{"formula": "TiNiP", "sg": "Pnma", "xc": "r2SCAN meta-GGA", "volume [Å³/atom]": 12.3}
{"formula": "Ba₂CuAu", "sg": "R3m", "xc": "r²SCAN+rVV10", "volume [Å³/atom]": 37.3}
{"formula": "YSeBr", "sg": "Pmmn", "xc": "r²SCAN+rVV10", "volume [Å³/atom]": 30.6}
{"formula": "hexagonal GdInO₃", "xc": "r2SCAN meta-GGA", "volume [Å³/atom]": 14.4, "observed": "volume = 14.27 Å³/atom (273 K, diffraction)"}